Formula, Symmetry, System, Functional, Cell volume per atom [Å^3/atom], experiment
ordered Cs0.5Li0.5AgBr2, "I222, #23", -, mBEEF, 35.2, -
ordered CsNaSe0.5Te0.5, "P4mm, #99", -, DFT-r2SCAN, 37.1, -
1T-SnSe2, P-3m1, +3% uniaxial strain along [11-20], r2SCAN+rVV10, 26.6, unstrained SnSe2 (P-3m1): volume = 25.73 Å³/atom (diffraction)
TaVIr6Al4, I4/mmm, +1.2% uniaxial strain along [001], SevenNet-0 (machine-learned potential), 14.2, -
CsLuTeSe, "R3m, #160", -, DFT-PBEsol, 33.2, -
GaVO4, Cmcm, -, DFT-PBEsol, 11.5, -
ZnNiH3, "Pm-3m, #221", -, DFT-PBEsol, 7.0, -
TaIrGe, "F-43m, #216", +2.4% isotropic strain within the (110) plane, SevenNet-l3i5 (machine-learned potential), 18.6, -
MgS2, "Pa-3, #205", -, DFT-PBEsol, 18.6, -
NbAl, "P4/nmm, #129", -, DFT-PBEsol, 17.0, -
sulfur (S), "Cmme, #67", -, rev-vdW-DF2, 24.0, S (Fddd): volume = 25.32 Å³/atom (diffraction)
beryllium oxide (BeO), "Pm-3n, #223", under 15 GPa, r2SCAN+D4, 7.7, BeO (P63mc) at ambient pressure: volume = 6.90 Å³/atom (diffraction)
BeCu2SiTe4, "I-42m, #121", -, DFT-r2SCAN, 25.1, -
Zr2As, "I4/mmm, #139", under 8 GPa, DFT-PBEsol, 18.1, -
ordered Cs0.5Na0.5MgSb0.25As0.75, "I4mm, #107", -1.2% isotropic strain within the (001) plane, DFT-r2SCAN, 30.3, -
CdZn2Te3, "Cc, #9", -, DFT-PBEsol, 29.8, -
Li2PdO2, "Immm, #71", -, r2SCAN+rVV10, 10.2, volume = 10.41 Å³/atom (diffraction)
Cu2SiTe3, "Imm2, #44", -, DFT-r2SCAN, 26.0, -
La3AsO6, R-3, -, r2SCAN+D3(BJ)-ATM, 16.6, -
In2AlGaN3Sb, "Pm, #6", -, DFT-r2SCAN, 16.9, -
BaMgPd2Zn2, "P-3m1, #164", +0.5% isotropic strain within the (11-20) plane, DFT-PBEsol, 20.9, -
HfTiSi, "Ima2, #46", -, DFT-PBEsol, 16.7, -
Ti2GaC, "R3m, #160", -, PET-OMat-S (machine-learned potential), 13.9, -
Ba2Cu3S5, Cmmm, +1% biaxial strain in the (001) plane, DFT-r2SCAN, 24.3, -